* cubic Si₄GeC₃ (P4̄3m, no. 215), under uniaxial strain of -1% in the [111] direction: PW91 volume 13.0 Å³ per atom
* cubic CoK₃F₆ (Fm3̄m, no. 225): MACE-MPA-0 (machine-learned potential) volume 17.6 Å³ per atom
* orthorhombic In₃GaSbBi₃ (Pmm2, no. 25), under uniaxial strain of +1% in the [100] direction: PET-OMat-S (machine-learned potential) volume 29.9 Å³ per atom
* ZrTa2NbN4 (Cmmm), at 1.5 GPa: r2SCAN volume 10.9 Å³ per atom
* orthorhombic Ga₂ScY₃N₆ (Pmmm, no. 47): PBEsol volume 12.5 Å³ per atom
* rhombohedral AlNi₂PtCo₄ (R3̄m, no. 166): EAM (force field) volume 11.8 Å³ per atom
* Al5Co2MnPtIr (Pm): PBEsol volume 12.4 Å³ per atom
* tetragonal Co₂NdSi₃ (I4/mmm, no. 139): PBE volume 15.8 Å³ per atom
* VHf2NbO8 (I-4): PBEsol volume 10.6 Å³ per atom
* orthorhombic SnHfSrPbO₆ (Pmmm, no. 47), at 6 GPa: PBE volume 13.6 Å³ per atom
* hexagonal Na3Sb (P63/mmc): PET-OMat-S (machine-learned potential) volume 29.9 Å³ per atom [experimental value: volume = 29.48 Å³/atom (diffraction)]
* PtCo3SiS2 (R-3m): PBEsol volume 13.0 Å³ per atom
* orthorhombic In₂Tl₃Nd₂Eu (Cmcm, no. 63): PBE+U volume 29.4 Å³ per atom
* K2RbBiCl6 (Fm-3m): PBEsol volume 37.2 Å³ per atom
* monoclinic LaAu₃SiAl (P2/m, no. 10): RPBE volume 20.4 Å³ per atom
* trigonal CrWS₂Se₂ (P3m1, no. 156): rev-vdW-DF2 volume 18.4 Å³ per atom
* HfGeTiSiO8 (I-4m2), at 10 GPa: PET-MAD-S 1.6 (machine-learned potential) volume 10.3 Å³ per atom
* monoclinic GaIn₂BN₄ (Pm, no. 6): SevenNet-0 (machine-learned potential) volume 12.1 Å³ per atom
* cubic NiRhMnSi (F4̄3m, no. 216): PET-OMat-S (machine-learned potential) volume 12.5 Å³ per atom
* Mg4GeSiO8 (I-4): SevenNet-0 (machine-learned potential) volume 12.1 Å³ per atom
* trigonal NiFePBr (P3m1, no. 156): PBEsol volume 14.3 Å³ per atom
* orthorhombic VTiO₄ (Pmn2₁, no. 31): PBEsol volume 10.0 Å³ per atom
* rhombohedral ScInO₃ (R3c, no. 161): PBEsol volume 12.2 Å³ per atom
* monoclinic VTaP₂ (C2, no. 5), ε_biax = -0.5% in the (001) plane: PET-OMAD-S (machine-learned potential) volume 14.2 Å³ per atom
* trigonal WSSe (P3̄m1, no. 164): PET-OMat-S+D3(BJ) (machine-learned potential) volume 18.8 Å³ per atom
* orthorhombic Sn₈AuSb (C222, no. 21), at 2 GPa: MACE-MPA-0 (machine-learned potential) volume 26.9 Å³ per atom
* tetragonal ZrHfC₂ (P4/mmm, no. 123): PET-MAD-S 1.6 (machine-learned potential) volume 12.8 Å³ per atom
* rhombohedral Li₂ClBr (R3̄m, no. 166): LDA volume 17.0 Å³ per atom
* γ-Fe₂SiO₄: PBE volume 10.1 Å³ per atom [experimental value: volume = 9.98 Å³/atom (296 K, diffraction)]
* trigonal TiSi₅C₆ (P3m1, no. 156): PBEsol volume 10.8 Å³ per atom
* rhombohedral HgCdCe₂O₆ (R32, no. 155), ε_biax = +1.2% in the (112̄0) plane: PBEsol volume 15.2 Å³ per atom
* tetragonal ZrNbPb₂O₆ (P4/mmm, no. 123): PBE volume 14.2 Å³ per atom